DFT results

| crystal | space group | case | method | remark | result | experimental value |
|---|---|---|---|---|---|---|
| NbCrO₄ | Cmcm | - | PET-OMat-S+D3(BJ) (machine-learned potential) | not the ground state | bulk modulus 88 GPa | NbCrO4 (alloy, P42/mnm): bulk modulus = 180 GPa |
| SnZrTe₄ | P2/m | - | optB88-vdW | - | volume 33.8 Å³/atom | - |
| PdLaKO₃ | C2/m | +1.6% biaxial strain parallel to (010) | PBE | - | theoretical band gap 0.40 eV | - |
| GeSi₂O₆ | C2 | uniaxial [001] strain of -1% | HSE06@PBE | - | theoretical smallest direct gap 6.678 eV | - |
| NbScO₄ | P-4m2 | - | PBEsol | - | hole mass (harmonic mean over directions) 1.252 m_e | - |
| VMoW₂S₈ | Pmm2 | - | PBE+D3(BJ) | - | lattice constant a 3.150 Å; lattice constant b 11.91 Å; lattice constant c 5.461 Å; density 6.248 g/cm³; mean distance to the nearest neighbour 2.378 Å; shortest distance from W to its first shell of neighbours 2.382 Å | - |
| SnSi3 | R3m | +1.5% uniaxial strain along [0001] | SCAN | - | energy relative to the unstrained cell 2.529 meV/atom; uniaxial stress, positive in tension 2.339 GPa | - |
| Al₃GaEu₂ | R-3m | -0.75% biaxial strain parallel to (0001) | MACE-MPA-0 (machine-learned potential) | - | volume 21.5 Å³/atom | - |